Computed values

PBEsol predicts that PbZrO2Se in P4/mmm has a mean atomic volume of 18.6 Å3/atom.
MACE-MPA-0+D3(BJ) (machine-learned potential) predicts that Mg2SSe in P-4m2 (-1% biaxial strain in the (001) plane) has a mean atomic volume of 24.2 Å3/atom.
LDA predicts that KRbAu2O4 in Amm2 (remark: doubtful: it relaxed to a cell whose proportions differ from the given one's by over 8%) has a mean atomic volume of 18.3 Å3/atom.
PET-OMAD-S+D3(BJ) (machine-learned potential) gives Ga<sub>6</sub>PAs<sub>5</sub> in P3m1 a mean atomic volume of 21.5 Å3/atom.
PBEsol predicts that Sn<sub>3</sub>SeTe<sub>2</sub> in P-3m1 (2 GPa) has a mean atomic volume of 28.3 Å3/atom.
PET-MAD-S 1.6+D3(BJ) (machine-learned potential) gives hexagonal GaN a mean atomic volume of 11.3 Å3/atom. As measured, GaN (P63mc) has a volume of 11.52 Å³/atom (diffraction).
PET-OMat-S (machine-learned potential) gives wurtzite InP a mean atomic volume of 26.4 Å3/atom. In experiments on InP (F-43m), the volume is 25.03 Å³/atom (diffraction).
GFN1-xTB (tight binding) predicts that Ge<sub>4</sub>SnC<sub>3</sub> in P3m1 has a mean atomic volume of 16.0 Å3/atom.
GFN1-xTB (tight binding) predicts that AlB<sub>3</sub>N<sub>4</sub> in P3m1 has a mean atomic volume of 7.2 Å3/atom.
PBEsol+U predicts that wurtzite CuI in P6<sub>3</sub>mc has a mean atomic volume of 26.5 Å3/atom. As measured, it has a volume of 28.51 Å³/atom (diffraction).
MACE-MPA-0 (machine-learned potential) gives CsH2PO4 in P21 a mean atomic volume of 15.6 Å3/atom. Experimentally, it has a volume of 14.64 Å³/atom (diffraction).
PBEsol predicts that TaWC<sub>2</sub> in R-3m (+1.6% [1-100] uniaxial strain) has a mean atomic volume of 10.7 Å3/atom.
CHGNet 0.3.0 (machine-learned potential) predicts that MnFe<sub>4</sub>B<sub>2</sub>P in I4/mcm has a mean atomic volume of 9.6 Å3/atom.
rigid-ion Morse (force field) predicts that ordered Mg<sub>0.5</sub>Zn<sub>0.5</sub>O in P3m1 ((10-10)-plane biaxial strain: -1%) has a mean atomic volume of 9.2 Å3/atom.
SevenNet-l3i5 (machine-learned potential) gives CaSc<sub>2</sub>ZrO<sub>6</sub> in I-42m a mean atomic volume of 12.5 Å3/atom.
SCAN predicts that ordered Sn<sub>0.5</sub>Si<sub>0.5</sub>O<sub>2</sub> in Cmmm has a mean atomic volume of 9.8 Å3/atom.
r2SCAN predicts that ordered W<sub>0.8</sub>Mo<sub>0.2</sub>C in Cm (5 GPa) has a mean atomic volume of 10.3 Å3/atom.
PBE+D3(BJ) predicts that tolbachite (CuCl<sub>2</sub>) has a mean atomic volume of 21.4 Å3/atom. As measured, CuCl2 (C2/m) has a volume of 21.92 Å³/atom (diffraction).
r2SCAN gives Hf<sub>4</sub>In<sub>2</sub>BO in P-3m1 a mean atomic volume of 17.9 Å3/atom.
SCAN predicts that WMo<sub>2</sub> in P-3m1 ((0001)-plane biaxial strain: +0.5%) has a mean atomic volume of 15.6 Å3/atom.
r2SCAN predicts that HfTa<sub>3</sub>C<sub>4</sub> in Pm-3m (2.5 GPa) has a mean atomic volume of 11.3 Å3/atom.
EAM (force field) predicts that B11 TiAg in P4/nmm (-0.8% biaxial strain in the (110) plane) has a mean atomic volume of 17.6 Å3/atom. Experiment gives unstrained TiAg (P4/mmm) a volume of 17.17 Å³/atom (diffraction).
PBE gives ordered Zr<sub>0.25</sub>Ti<sub>0.75</sub>O<sub>2</sub> in C222 ((010)-plane biaxial strain: +3%) a mean atomic volume of 12.7 Å3/atom.
PBE predicts that ZnAl2O4 spinel in Fd-3m (-2.4% uniaxial strain along [001]) has a mean atomic volume of 9.7 Å3/atom. In experiments on unstrained ZnAl2O4 (Fd-3m), the volume is 9.44 Å³/atom (diffraction).
PBE gives L12 MnNi3 in Pm-3m a mean atomic volume of 11.3 Å3/atom. In experiments on it, the volume is 11.60 Å³/atom (diffraction).
PBEsol gives FeCoPd<sub>2</sub> in Fm-3m a mean atomic volume of 13.1 Å3/atom.
PBE+D3 predicts that ordered InAs<sub>0.25</sub>P<sub>0.25</sub>Sb<sub>0.5</sub> in Pm has a mean atomic volume of 31.5 Å3/atom.
PBEsol predicts that WMoO6 in P4mm (at 6 GPa) has a mean atomic volume of 13.5 Å3/atom.
PET-OMAD-S+D3(BJ) (machine-learned potential) gives HfZr2TiO8 in Cmm2 a mean atomic volume of 11.8 Å3/atom.
GFN1-xTB (tight binding) gives rocksalt InAs in Fm-3m a mean atomic volume of 19.5 Å3/atom. Experiment gives InAs (F-43m) a volume of 27.79 Å³/atom (diffraction).
PBEsol gives Mg10AlAs in Amm2 (-1.2% uniaxial strain along [010]) a mean atomic volume of 21.1 Å3/atom.
PET-OMat-S (machine-learned potential) gives ordered Si<sub>0.5</sub>Sn<sub>0.5</sub> in Fmmm ((010)-plane biaxial strain: -2.4%) a mean atomic volume of 28.4 Å3/atom.